{"formula": "CaAsP2", "sg": "P-1", "xc": "HSE06", "calculated band gap [eV]": 0.36}
{"formula": "gadolinium nickel boride Gd3Ni7B2", "sg": "P63/mmc", "xc": "r2SCAN", "bulk modulus [GPa]": 143}
{"formula": "copper niobium telluride CuNbTe2", "sg": "P21/m", "xc": "r2SCAN+rVV10", "magnetic moment [μB/atom]": 0.00}
{"formula": "sodium chromium sulfide NaCr2S4", "sg": "P2/m", "case": "(001) facet", "xc": "r2SCAN", "work function [eV]": 2.94}
{"formula": "lithium magnesium aluminum hydride LiMgAlH6", "sg": "R3", "xc": "r2SCAN", "magnetic moment [μB/atom]": 0.00}
{"formula": "radium silicide RaSi", "sg": "Cmcm", "xc": "r2SCAN", "shear modulus [GPa]": 19, "Young's modulus [GPa]": 48}
{"formula": "wolframite InNbO4", "xc": "G0W0@r2SCAN", "least direct gap by G0W0 from r2SCAN [eV]": 5.17, "excess of the least direct gap over the band gap by G0W0 from r2SCAN [eV]": 0.12}
{"formula": "BaSrMgWO6", "sg": "F-43m", "xc": "G0W0@r2SCAN", "calculated excess of the least direct gap over the band gap by G0W0, before the exciton [eV]": 0.07}
{"formula": "CdGaSbS", "sg": "R3m", "xc": "r2SCAN", "density [g/cm³]": 5.13, "cohesive energy [eV/atom]": 2.86}
{"formula": "NaCa7", "sg": "Fm-3m", "xc": "the RPA on formation and cohesion (on r2SCAN's orbitals)", "cohesive energy by the RPA [eV per atom]": 1.45, "formation energy by the RPA [eV per atom]": 0.041}
{"formula": "tetragonal Sr2NiWO6", "xc": "r2SCANh", "largest atomic moment [μB]": 1.71, "magnetisation [T]": 0.00, "lead of parallel spins over the best other order [meV per magnetic atom]": -15, "measured": "ordered moment 1.9 μB (for Ni, give or take 0.2, at 1.5 K, by neutron diffraction, on a powder)"}
{"formula": "Cd2As2O7", "sg": "Fd-3m", "xc": "HSE06", "magnetic moment [μB/atom]": 0.00}
{"formula": "intermetallic Pr2Sm3Sn4", "sg": "P21/c", "xc": "r2SCAN", "formation energy [eV/atom]": -0.92}
{"formula": "calcium titanium tin oxide CaTi2SnO6", "sg": "P21/m", "case": "no spin", "xc": "r2SCAN", "formation energy [eV/atom]": -2.90}
{"formula": "BaGd2NiO5", "sg": "Immm", "xc": "r2SCAN+U", "shear modulus [GPa]": 70, "Young's modulus [GPa]": 181}
{"formula": "Y3VO6", "sg": "R-3", "xc": "HSE06", "volume [Å³/atom]": 13.5}
{"formula": "radium bismuth molybdenum oxide RaBi2Mo4O16", "sg": "C2/c", "xc": "r2SCAN+rVV10", "volume [Å³/atom]": 14.4}
{"formula": "AgBr2Cl", "sg": "Cm", "xc": "HSE06", "calculated least direct gap [eV]": 1.84}
{"formula": "full-Heusler Co2VSi", "xc": "r2SCAN", "formation energy [eV/atom]": -0.47}
{"formula": "silver zinc gallium selenide AgZn2GaSe4", "sg": "I-4", "xc": "r2SCAN", "magnetic moment [μB/atom]": 0.00}
{"formula": "hafnium zirconium oxide HfZr3O8", "sg": "I-42m", "xc": "r2SCAN", "density [g/cm³]": 7.14, "energy above competing phases [meV/atom]": 32, "cohesive energy [eV/atom]": 7.57}
{"formula": "sudburyite (PdSb)", "xc": "r2SCAN", "calculated band gap [eV]": 0.00, "measured": "band gap 0 eV (B8_1, a metal, no gap)"}
{"formula": "MoSi2-type FeAl2", "sg": "I4/mmm", "xc": "r2SCAN", "magnetic moment [μB/atom]": 0.00}
{"formula": "Ge2V2O7", "sg": "C2/c", "case": "transition: Néel", "xc": "HSE06 fit to orders, Monte Carlo", "Néel temperature by the fit to orders in HSE06 [K]": 25}